Calculated properties

compound; symmetry; system; theory; remark; result; experiment
CuTe6Zn5; P3m1; -; DFT-PBE; -; mean atomic volume 28.9 A^3/atom; -
Hf3Mo3C2N4; P-3m1; at 20 GPa; DFT-PBEsol; -; mean atomic volume 10.5 A^3/atom; -
Re3Se5Te3W; P3m1; -; optB88-vdW; -; "DOS near E_F (about ±0.4 eV) 0.665 states/eV per atom; spin polarization P close to the Fermi level 12.36 %; maximum spin magnetic moment on a single atom 0.442 μ_B"; -
GaInPSb; P3m1; constrained to the InGaAsSb lattice; PET-OMat-S (machine-learned potential); -; softest optical mode frequency at q = 0 (negative if unstable) 45.41 cm^-1; -
NiSi2; I4/mmm; -; DFT-PBE; -; mean atomic volume 12.9 A^3/atom; NiSi2 (Fm-3m): volume 13.17 Å³/atom (diffraction)
Cd3SeTe2; P-6m2; -; DFT (r2SCAN); -; ΔE_f -0.39 eV per atom; -
AuLiP2Y; Pmmm; -; DFT-PBEsol; -; ΔE_f -0.81 eV per atom; -
AlGa3N4; P3m1; ε = -2.25% along [11-20], all other strain components zero; GFN1-xTB (tight binding); -; softest optical mode frequency at q = 0 (negative if unstable) 72.18 cm^-1; -
Li2NiO7P2; Imma; -; PET-OMat-S (machine-learned potential); without LO-TO splitting; highest phonon wavenumber at q = 0 (without LO–TO splitting) 1146 cm^-1; -
GeSiSn2; R3m; -; DFT (LDA); -; ΔE_f 0.17 eV per atom; -
germanium nitride (Ge3N4); Fd-3m; constrained to the Si3N4 lattice; DFT-PBE; -; "Hill-averaged shear modulus G_H 205.7 GPa; Young's modulus E in the Hill approximation 540.2 GPa; stiffness matrix element C11 652.3 GPa; stiffness matrix element C12 395.4 GPa; stiffness matrix element C44 282.1 GPa"; unstrained Ge3N4 (γ, spinel, Fd-3m): shear modulus 141 GPa (nanoindentation)
C8Si7Sn; Cm; 9 GPa; DFT (LDA); -; calculated minimum vertical band gap 1.592 eV; -
GaPbTi6; P-6m2; -; DFT-PBE; -; "unit-cell parameter a 5.855 angstrom; c 4.741 angstrom; density ρ 6.655 g/cm3; mean nearest-neighbor separation 2.890 angstrom; minimum first-shell coordination distance d_min of Pb 2.928 angstrom; largest Pb–ligand distance in the first coordination shell 2.932 angstrom"; -
Mg3O4Zn; P4/mmm; -; r2SCAN+D4; -; mean atomic volume 9.3 A^3/atom; -
TiTa2W2Cr; C2/m; +2.4% uniaxial strain along [100]; DFT-PBEsol; -; "unit-cell parameter a 8.911 angstrom; b-axis lattice constant 5.153 angstrom; c 5.083 angstrom; density ρ 14.27 g/cm3; mean nearest-neighbor separation 2.696 angstrom; minimum first-shell coordination distance d_min of Ti 2.541 angstrom"; -
Co2Cu2Ni; Imm2; -; EAM (force field); -; "Hill-averaged shear modulus G_H 67.64 GPa; Young's modulus E in the Hill approximation 177.6 GPa"; -
AsMnSe3; C2/m; -; DFT (LDA); doubtful: the gap is so narrow that the bands may be crossed or inverted; calculated minimum vertical band gap 0.361 eV; -
C; -; sheet, +1.5% uniaxial strain in its plane, at right angles to a shortest lattice vector; DFT (LDA); doubtful; E_vac − E_F 4.69 eV; -
Ba2Br3Cl3Cs2; P-4m2; -; DFT-PBE; -; "density ρ 3.148 g/cm3; mean nearest-neighbor separation 3.271 angstrom; unit-cell parameter a 6.108 angstrom; c 12.53 angstrom; ⟨d⟩ from the Ba site to its 6 NNs 3.117 angstrom"; -
C2HfMoW; R3m; -; PET-OMat-S (machine-learned potential); -; "Hill-averaged shear modulus G_H 123.0 GPa; Young's modulus E in the Hill approximation 313.0 GPa; stiffness matrix element C11 405.4 GPa; stiffness matrix element C12 122.6 GPa; stiffness matrix element C13 151.9 GPa; stiffness matrix element C33 400.6 GPa"; -
AsB2In2P3; Pmm2; -1.5% equibiaxial strain in (100); PET-OMat-S (machine-learned potential); -; "energy difference ΔE with respect to the unstrained lattice 2.962 meV per atom; average in-plane stress (tensile positive) -1.881 GPa"; -
cadmium metastannate (CdSnO3); R32; -; PBE+D3(BJ); -; ΔE_f -1.53 eV per atom; -
CuMn2Ni; R3m; -; DFT (r2SCAN); -; "DOS near E_F (about ±0.2 eV) 1.189 states/eV per atom; average Fermi velocity 2.467 10⁵ m/s"; -
CoSn8Y2; P4/mmm; -; SevenNet-0 (machine-learned potential); -; ΔE_f -0.37 eV per atom; -